First-principles data

Crystal	Symmetry	Case	Functional	Remark	Result	expt.
(SOF3)(PF6)	#62	-	HSE06+D3	-	calculated E_g^dir 7.39 eV; mass density 2.63 g cm⁻³; E_hull (compound itself excluded from the hull) 71 meV per atom	-
Ti3ZnN	Cmcm	(011) surface	r²SCAN	-	specific surface energy 2.11 J/m²	-
Cr3Mn3Ni16Si7 (10-14)	#160	-	r²SCAN	-	specific surface energy 2.09 J/m²	-
Mn2GaC MAX phase	#194	double counting: fixed, kelvin: 600	r2SCAN+DMFT at 600 K with a fixed double counting	-	magnetic-ion character at the poorer band edge in DMFT, set to 0 if gapless or if a wide band determines the gap 0.00 %	-
Ti4ON3	#221	-	PBEsol+DMFT at 600 K	-	magnetic-ion character at the poorer band edge in DMFT, set to 0 if gapless or if a wide band determines the gap 0.00 %	-
antipovite (Cu5O2(PO4)2)	-	-	r2SCAN+U	-	V/N 11.1 Å3/atom	volume = 11.35 Å³/atom (diffraction)
NaV2O4	#59	-	r2SCAN+U	-	mass density 3.76 g cm⁻³; E_hull (compound itself excluded from the hull) 35 meV per atom	-
fluorite cadmium(II) fluoride	#225	-	r²SCAN	-	V/N 13.0 Å3/atom	volume = 13.03 Å³/atom (diffraction)
CaZn2Sb2	P-3m1	-	HSEsol	-	calculated energy band gap 0.44 eV	band gap = 0.26 eV (polycrystal, thermal gap from the Seebeck maximum)
Bi2Ge3Se6	#166	no spin	optB86b-vdW	-	ΔH_f -0.30 eV/atom	-
ordered AlSb0.5P0.5	#122	-	r2SCAN+rVV10	-	net magnetic moment μ 0.00 μB/atom	-
PdBi	P63/mmc	-	r²SCAN	-	bulk modulus 100 GPa	-
BPS4	I222	-	HSE	-	calculated energy band gap 3.09 eV	BPS4 (alloy, Ibam): band gap = 3.3 eV (UV-vis-NIR spectroscopy)
AlB2-type ScB2	P6/mmm	-	r²SCAN	-	shear elastic modulus 204 GPa; Young's modulus 455 GPa	Young's modulus = 480 GPa (experiment quoted from Levchenko et al.)
Ho2GeCl2	#164	-	HSE	4f levels left out	calculated E_g^dir 0.91 eV	-
Y4FeGe8	Pmm2	-	r²SCAN	-	largest atomic magnetic moment 2.13 μB; magnetization 0.00 T; absolute spin polarisation at the Fermi level 0.00 %; energy change from FM to the most stable non-FM ordering -64 meV per magnetic atom	-
Hf2NiP	P21/m	(012) surface, no spin	r²SCAN	-	E_vac − E_F 3.78 eV	-
BaSrNiWO6	#216	-	r2SCAN+DMFT at 600 K	-	DMFT fractional weight of one magnetic ion species in the states at the poorer gap edge 0.00 %	-
karrooite (MgTi2O5)	Cmcm	-	r²SCAN	-	bulk modulus 178 GPa	bulk modulus = 165 GPa (karrooite, pseudobrookite type, ordered cations, isothermal, K' fixed at 4, high-pressure X-ray diffraction)
Sc2ZnS	#63	-	r²SCAN	-	V/N 18.5 Å3/atom	-
Cu2ZnSiTe2Se2	#1	-	r2SCAN+rVV10	-	net magnetic moment μ 0.00 μB/atom	-
cobalt rhodium oxide (CoRh2O4)	#227	-	r²SCAN	-	largest atomic magnetic moment 2.39 μB; magnetization 0.00 T; energy change from FM to the most stable non-FM ordering -10 meV per magnetic atom	ordered moment = 3.11 μB (cubic spinel, for Co, 4 K, neutron powder diffraction)
CaAuSb (10-13)	#194	-	r2SCAN+rVV10	-	specific surface energy 0.80 J/m²	-
Zr2MoO6	#2	-	HSE	-	net magnetic moment μ 0.00 μB/atom	-